DFT results

Measurements on WS2 (P63/mmc) find a band gap of 1.35 eV (2H, single crystal, 300 K, indirect, optical absorption). With HSE06@PBE, we obtain for WS2 [P63/mmc] a computed band gap of 1.33 eV.

Calculations on B3P2N [Cmcm] with HSE06 yield a computed band gap of 0.26 eV.

Calculations on a sheet of SiSSe [P3m1] (2 layers) with PW91 yield a computed band gap of 0.43 eV.

With optB86b-vdW, we obtain for a (10-10)-oriented surface of trigonal Mg2SnS3 (magnesium tin sulfide) [P-3m1, trigonal] (thickness t = 6.6 Å) a computed band gap of 2.19 eV.

Experiment gives bulk NbAs2 (C2/m) a band gap of 0 eV (a metal, no gap). With r²SCAN, we obtain for monoclinic niobium diarsenide(100) [C2/m, monoclinic] (thickness t = 16.4 Å) a computed band gap of 0.00 eV.

When bulk MgO (magnesia, Fm-3m) is measured, the band gap is 7.8 eV. Calculations on the (001) surface of MgO [Fm-3m] (8.5 Å film) with HSEsol yield a computed band gap of 4.93 eV.

Experimentally, bulk KI (NaCl structure, Fm-3m) has a band gap of 6.07 eV. With r²SCAN, we obtain for cubic potassium iodide(110) [Pm-3m, cubic] (thickness t = 6.1 Å) a computed band gap of 3.85 eV.

Calculations on monoclinic ordered Sn0.5Ge0.5Se [P21/m, monoclinic] with HSE06@PBE yield a computed band gap of 0.95 eV.